DFT results

Crystal; Space group; measured; Theory; Elastic shear modulus [GPa]; Young modulus [GPa]
CaPtSn; Pnma; -; r²SCAN; 32; 85
ErEuTe2; R-3m, rhombohedral; -; r2SCAN+rVV10; 32; 81
Cd2SnGeP4; I-4; -; r2SCAN+rVV10; 34; 89
Mo5Li12O17; P-1, triclinic; -; r²SCAN; 74; 180
TaFePt2; I4/mmm; -; r²SCAN; 118; 307
AuAg7Pd4; P1, triclinic; -; r2SCAN+rVV10; 44; 119
Sn2NiSr; Cmcm, orthorhombic; -; r²SCAN; 32; 83
Zr3Si; P4_2/n, tetragonal; -; r²SCAN; 59; 151
C15 V2Ta; Fd-3m, cubic; "shear modulus = 47.8 GPa (10 K, resonant ultrasound spectroscopy); V2Ta (alloy, Im-3m): Young's modulus = 143.8 GPa (295 K, resonant ultrasound spectroscopy)"; LDA; 37; 104
PbTe2; I4/mcm; -; PBEsol; 17; 45
KAuO; I4/mmm; -; r2SCAN+rVV10; 17; 44
MgP2; Pna2_1, orthorhombic; -; r²SCAN; 25; 65